Calculations on AlSbO3 in Pcca with HSE06 yield a mean atomic volume of 12.8 A^3/atom. With Boltzmann equation in r2SCAN, we obtain for chalcopyrite ZnSiAs2 in I-42d a max/min LTC anisotropy at 300 K (DFT-r2SCAN + BTE) of 1.08, a lattice contribution to the thermal conductivity along the least conducting axis at 300 K, calculated by solving the BTE with the r²SCAN functional of 20.90 W m-1 K-1, a mean phonon Γ/ω (r2SCAN, 300 K) of 0.5 % and a directionally averaged lattice thermal conductivity κ_L at 300 K from the r2SCAN phonon BTE of 22.01 W m-1 K-1. Measurements on ZnSiAs2 (I-42d) find a thermal conductivity of 14 W/(m K) (300 K). Calculations on Y5Hg2Te2 in Cmce, no. 64 with r2SCAN+rVV10 yield a crystal density of 7.37 g/cm³, an energy above the convex hull of competing phases of -16 meV/atom, a cohesive energy of the solid of 4.16 eV atom⁻¹ and an electronic density of states at the Fermi level N(E_F) of 0.42 per eV per atom. With HSE06, we obtain for Sn2Sb2Se5 in P-3m1, no. 164 a ΔE_f of -0.30 eV atom⁻¹. In experiments on Sn2Sb2Se5 (phase not stated), the formation enthalpy is -338.6 kJ/mol (298 K, EMF). Calculations on the (31-1) surface of NaP4N7 in C2/c with r2SCAN (remark: perhaps lowered by a distortion) yield a surface formation energy of 1.57 J/m^2. Calculations on PtSiSb in Pbca, no. 61 with HSE06 yield a theoretical minimum vertical gap between the valence and conduction bands of 0.59 eV. Calculations on CsFeSiO4 in Pna21 with r2SCAN yield a mean atomic volume of 17.3 A^3/atom. Calculations on α-V2O5 in Pmmn with r2SCAN+rVV10 yield a bulk modulus B_0 of 79 GPa. Measurements on V2O5 (Pmmn) find a bulk modulus of 50 GPa. With r2SCAN, we obtain for Zr3Rh in I-42m, no. 121 a ΔE_f of -0.44 eV atom⁻¹. With r2SCAN+U, we obtain for GdCuO2 in R-3m, no. 166 a thermal-conductivity-weighted median phonon mean free path Λ_50 at 300 K (Boltzmann transport, r2SCAN with Hubbard U) of 161.0 nm and a r2SCAN+U BTE 4ph share of heat-carrying phonon scattering at T = 300 K of 14.0 %. Calculations on ZnMnTe2 in P-4m2, no. 115 with Boltzmann equation in r2SCAN+rVV10 yield a coherence fraction κ_C/(κ_P + κ_C) at 300 K from r2SCAN BTE calculations of 0.00 % and a mean relative phonon linewidth at 300 K (BTE, r2SCAN) of 1.10 %. With Boltzmann equation in r2SCAN+rVV10, we obtain for Sr3In2P4 in Pnnm, no. 58 a coherence fraction κ_C/(κ_P + κ_C) at 300 K from r2SCAN BTE calculations of 4.43 %, a max/min LTC anisotropy at 300 K (DFT-r2SCAN + BTE) of 2.22, a lattice contribution to the thermal conductivity along the least conducting axis at 300 K, calculated by solving the BTE with the r²SCAN functional of 2.11 W m-1 K-1, a mean relative phonon linewidth at 300 K (BTE, r2SCAN) of 1.62 % and a directionally averaged lattice thermal conductivity κ_L at 300 K from the r2SCAN phonon BTE of 2.99 W m-1 K-1. Calculations on BeHgSi2Sb4 in I-4, no. 82 with r2SCAN yield a κ_L along the highest-κ direction at 300 K (r2SCAN, BTE) of 8.07 W m-1 K-1. With r2SCAN, we obtain for Mo3B4 in Immm a mean atomic volume of 9.6 A^3/atom. Calculations on Ba3Si2B6O16 in P-1, no. 2 with r2SCAN yield a ΔE_f of -2.97 eV atom⁻¹. With r2SCAN, we obtain for CaMoN3 in C2/m, no. 12 an energy of the next band above the CBM at the same k-point, relative to the CBM of 0.90 eV, a minimum VB1–VB2 splitting over states near the VBM of 0.28 eV, a smallest principal effective mass of holes of 1.23 m0, a m_h* along the heaviest direction of 24.22 m0, an energy separation between the VBM and the opposite-spin valence band edge of 0.00 eV and a splitting between the top two valence bands at the VBM of 0.68 eV. With r2SCAN+rVV10, we obtain for the (211) face of antifluorite rubidium oxide a surface formation energy of 0.40 J/m^2. With r2SCAN, we obtain for In3Te2 in R-3m, no. 166 a crystal density of 6.14 g/cm³, an energy above the convex hull of competing phases of 139 meV/atom, a cohesive energy of the solid of 2.59 eV atom⁻¹ and an electronic density of states at the Fermi level N(E_F) of 0.33 per eV per atom. Calculations on Li2HgSiTe4 in I-42m with PBEsol, with HSE06's band energies yield an acoustic phonon contribution to electron resistivity (to the nearest 5%) of 0.00 %, an electron momentum relaxation time of 48 fs, an electron mobility along the highest-mobility axis (full matrix elements) of 490 cm² V⁻¹ s⁻¹, a magnitude of the Seebeck coefficient at an electron concentration of 10¹⁸ cm⁻³ in that model of 290 μV/K, a conduction-band density-of-states mass from the HSE06 band structure of 0.19 m0 and an ab-plane electron mobility μ_e for tetragonal, trigonal or hexagonal symmetry of 490 cm² V⁻¹ s⁻¹. Calculations on CaCdSn2As4 in I-4, no. 82 with r2SCAN+rVV10 yield a lattice contribution to the thermal conductivity along a at 300 K (Boltzmann transport, r2SCAN functional) of 1.25 W m-1 K-1, a b-axis lattice thermal conductivity at 300 K from the Boltzmann transport equation with r2SCAN of 1.25 W m-1 K-1, a r2SCAN BTE lattice thermal conductivity along c at 300 K of 1.03 W m-1 K-1, a phonon mean free path at 50% cumulative lattice thermal conductivity at 300 K (BTE, r2SCAN) of 5.6 nm, a κ_L (avg., isotopically pure, 300 K, r2SCAN-BTE) of 1.18 W m-1 K-1 and a proportion of heat-carrying phonon scattering due to four-phonon interactions in an r2SCAN BTE calculation at 300 K of 14.3 %. Calculations on ScGaO3 in P6_3/mmc, no. 194 with r2SCAN yield a modulus of rigidity of 93 GPa and a Young's modulus (Y) of 242 GPa. Calculations on MgB2C2 in Pnnm with HSE06 yield a theoretical band gap of 2.24 eV. With perturbation theory (r2SCAN), we obtain for SbSe2 in C2/m, no. 12 a high-frequency dielectric constant ε_∞ used in the AMSET calculation of 14.3. With r2SCAN, we obtain for Fe5Ni4 in I4/mmm a ΔE_f of -0.05 eV atom⁻¹. Calculations on ZnGaPS in R3m with HSEsol yield a theoretical minimum vertical gap between the valence and conduction bands of 2.78 eV, a theoretical SOC-corrected band gap of 2.65 eV, a crystal density of 4.18 g/cm³ and an energy above the convex hull of competing phases of 28 meV/atom. Calculations on LaCu3Fe4O12 in Im-3, no. 204 with r2SCAN yield a net magnetization of 0.70 μB per atom. With HSE06+D3, we obtain for K3DyAs2S8 in C2/c, no. 15 (remark: 4f levels left out) a theoretical band gap of 2.78 eV. Calculations on NaAu4In2 in I4/mmm with r2SCAN yield a ΔE_f of -0.27 eV atom⁻¹. With PBEsol, we obtain for LaPd4Sn12 in Im-3, no. 204 a bulk modulus B_0 of 82 GPa. With r2SCAN, we obtain for Mg3HfPt4 in Pmma, no. 51 a crystal density of 13.19 g/cm³, an energy above the convex hull of competing phases of -8 meV/atom, a cohesive energy of the solid of 5.27 eV atom⁻¹ and an electronic density of states at the Fermi level N(E_F) of 0.25 per eV per atom. Calculations on RbNaS in P4/nmm, no. 129 with r2SCAN+rVV10 yield a mean atomic volume of 27.2 A^3/atom. Experimentally, it has a volume of 27.78 Å³/atom (diffraction). With r2SCAN, we obtain for the (221) surface of Ta3Sn in Pm-3n a surface formation energy of 2.17 J/m^2.